HfTiSi2 (space group Pmc21) | GGA-PBE | cell length a 3.719 angstrom | unit-cell edge length b 5.143 angstrom | lattice constant c 6.748 angstrom
Ni3S4 (space group I41/amd) | GGA-PBEsol | cell length a 6.580 angstrom | lattice constant c 9.306 angstrom
Na<sub>2</sub>CoSnO<sub>4</sub> (space group No. 12), Al replacing Co, site fraction 1/4 | GGA-PBE | cell length a 11.03 angstrom | unit-cell edge length b 3.142 angstrom | lattice constant c 5.485 angstrom | ⟨d<sub>NN</sub>⟩ (dopant site, 6-fold coordination) 2.000 angstrom | change in average atomic volume -0.773 %
ordered In<sub>0.5</sub>Ga<sub>0.25</sub>Al<sub>0.25</sub>N (space group No. 156) | GGA-PBE | cell length a 3.367 angstrom | lattice constant c 11.06 angstrom
willemite-II Si3N4 (space group I-43d), O substituting for N, 1 in 16 | GGA-PBEsol | cell length a 6.473 angstrom | ⟨d<sub>NN</sub>⟩ (dopant site, 3-fold coordination) 1.820 angstrom | change in average atomic volume 0.738 %
ordered Ge<sub>0.5</sub>Si<sub>2.5</sub>N<sub>4</sub> (space group No. 82), S replacing N (next to 1 Ge and 2 Si), site fraction 1/16 | GGA-PBEsol | cell length a 6.564 angstrom | lattice constant c 6.723 angstrom | ⟨d<sub>NN</sub>⟩ (dopant site, 3-fold coordination) 2.198 angstrom | change in average atomic volume 4.699 %
cesium lead bromide (space group No. 140) | GGA-PBE | cell length a 8.322 angstrom | lattice constant c 12.15 angstrom | D<sub>calc</sub> 4.577 g/cm³ | average distance from each atom to its closest neighbor 3.178 angstrom | minimum distance between any two atoms 3.030 angstrom [lab value: CsPbBr3 (orthorhombic, Pnma): density 4.86 g/cm³]
CsCl-type rubidium iodide, Cs replacing Rb, site fraction 1/16 | GGA-PBEsol | cell length a 4.364 angstrom | ⟨d<sub>NN</sub>⟩ (dopant site, 8-fold coordination) 3.820 angstrom | change in average atomic volume 0.776 %
InGa<sub>3</sub>Al<sub>2</sub>N<sub>6</sub> (space group No. 156) | GGA-PBE | cell length a 3.243 angstrom | lattice constant c 15.90 angstrom
fct iron platinum | GGA-PBEsol | cell length a 2.687 angstrom | lattice constant c 3.712 angstrom [lab value: a = 2.722, c = 3.7 Å]
WVO4 (space group Cmmm), N substituting for O (next to 2 V and 1 W), 1 in 16 | GGA-PBEsol (remark: not the ground state) | cell length a 6.589 angstrom | unit-cell edge length b 6.760 angstrom | lattice constant c 2.801 angstrom | ⟨d<sub>NN</sub>⟩ (dopant site, 3-fold coordination) 1.885 angstrom | change in average atomic volume 0.231 %
ordered HfSe<sub>1.5</sub>Te<sub>0.5</sub> (space group No. 156), Sb replacing Se (site 2 of 3), site fraction 1/12 | PBE+D3(BJ) | cell length a 3.740 angstrom | lattice constant c 12.52 angstrom | ⟨d<sub>NN</sub>⟩ (dopant site, 3-fold coordination) 2.887 angstrom | change in average atomic volume 0.057 %
Ga<sub>2</sub>CS (space group No. 160) | LDA | cell length a 3.471 angstrom | lattice constant c 18.14 angstrom
InGaAlP<sub>3</sub> (space group No. 5) | GGA-PBEsol | cell length a 5.584 angstrom | unit-cell edge length b 16.75 angstrom | lattice constant c 5.607 angstrom
GeSb<sub>2</sub>Se<sub>2</sub>Te<sub>2</sub> (space group No. 160) | rev-vdW-DF2 | cell length a 4.155 angstrom | lattice constant c 39.73 angstrom | D<sub>calc</sub> 6.117 g/cm³ | average distance from each atom to its closest neighbor 2.888 angstrom | avg. interlayer spacing 13.24 angstrom
TiZrPTe2, sheet | GGA-PBE | cell length a 3.740 angstrom | unit-cell edge length b 6.498 angstrom | separation of the outermost nuclei along the surface normal 6.601 angstrom